Computed values

Task: estimate the HSE06, as a correction to r²SCAN result for a (1 1 0)-oriented surface of pseudobrookite-type Sc₂TiO₅ (against: GaAs).
Answer: ionization energy I from DFT-HSE06 7.41 eV and electron affinity χ calculated with HSE06 2.42 eV

Task: estimate the r²SCAN+U+rVV10 result for Co₃Si₄O₁₀Cl₂ in C2/m, #12.
Answer: spin-spiral stabilization energy relative to the most stable collinear configuration 0.0 meV per magnetic atom, magnitude of the spin-spiral wave vector q 0 ° per nm and spin-spiral turn angle between the closest neighbors that turn, measured from collinear alignment 0.00 deg

Q: What does r²SCAN give for GeSi₃₅C₃₆ in P3m1, #156?
A: The optical dielectric constant calculated with r2SCAN is 6.65.

Q: What does r²SCAN give for the (0001) surface of Pd2Bi3 in P63/mmc?
A: The γ_surf is 0.45 J/m².

Q: What does HSE give for BeGeN₂ in Pbam, #55?
A: The calculated direct band gap is 4.83 eV.
Measurements on BeGeN2 (Pmc21) find a band gap of 4.9 eV (powder, diffuse reflectance).

Task: estimate the HSE result for CsAl2Hf2F15 in C2.
Answer: calculated band gap 9.50 eV

Q: What does HSE give for K2ZnTe2 in Ibam?
A: The calculated band gap is 2.91 eV.
When K2ZnTe2 (Ibam) is measured, the band gap is 3.0 eV (powder, optical).

Task: estimate the r²SCAN result for InSi24Sb8 in P-3m1.
Answer: ΔH_f 0.09 eV/atom

Task: estimate the r²SCAN result for La₃SmSi₄O₅N₆ in P2₁3, #198.
Answer: bulk modulus B 130 GPa

Q: What does r²SCAN give for a (0 0 1)-oriented surface of Co₇Zn₂ in C2/m, #12 (slab: large)?
A: The meta-GGA (r2SCAN) adsorption energy for *O is 0.12 eV.

Task: estimate the HSE06+D3 result for Cs₂NaLi₄SbTe₂ in I4/mmm, #139.
Answer: calculated band gap 1.97 eV

Q: What does r²SCAN0 give for LiBa₇Ca₈O₁₆ in P1, #1?
A: The ρ_calc is 4.62 g/cm³ and the formation energy ΔE_cp relative to the most competing phases is 131 meV/atom.

Q: What does r²SCAN give for Na2Ti4Nb5N11 in P-6m2?
A: The ρ_calc is 6.10 g/cm³, the formation energy ΔE_cp relative to the most competing phases is -16 meV/atom, the cohesive energy (E_coh) is 6.26 eV/atom and the D(E_F) is 0.05 per eV per atom.

Task: estimate the r²SCAN result for a (101̄3)-oriented surface of Mg₂Ti₃O₈ in P6₃mc, #186.
Answer: γ_surf 1.13 J/m²

Task: estimate the HSE result for TiO2 in I4/mmm.
Answer: calculated band gap 4.38 eV
Measurements on TiO2 (TiO2(B)) find a band gap of 3.0 eV (n-type).

Q: What does r²SCAN give for TiNi₂Pt in Cmcm, #63?
A: The ΔH_f is -0.68 eV/atom.